In₂GaSb₃(112̄0) surface (space group No. 156), slab thickness = 9.0 Å / AM05 / valence band maximum below the vacuum level: 4.44 eV
YSc₂InN₄(100) surface (space group No. 119), slab thickness = 6.9 Å / PW91 / valence band maximum below the vacuum level: 3.49 eV
alpha-GeSe (space group No. 62), free-standing 2D crystal, 4-layer slab / WC / valence band maximum below the vacuum level: 4.57 eV [experiment: GeSe (orthorhombic layered, Pnma): ionisation energy 5.48 eV (XPS)]
HfSSe, neutral selenium antisite on the sulfur site (site 1 of 3) in a sheet, calculated in a cell of 27 atoms / PBE / valence band maximum below the vacuum level: 5.91 eV